Simulation summary

| compound | symmetry | system | method | cell volume per atom [A^3/atom] | experiment |
|---|---|---|---|---|---|
| FeC2N2S2 | P-1 | (001) in-plane biaxial strain of -0.8% | rVV10 | 15.5 | unstrained FeC2N2S2 (C2/m): volume = 16.92 Å³/atom (10 K, diffraction) |
| Li2K2GeSe4 | Fddd | - | r2SCAN | 26.7 | - |
| Ag2KAsO4 | I-42m | +3% [110] uniaxial strain | PBE | 16.2 | unstrained Ag2KAsO4 (I-42m): volume = 15.42 Å³/atom (293 K, diffraction) |
| Zr3C2N | P63/mcm | - | PET-OMat-S (machine-learned potential) | 12.7 | - |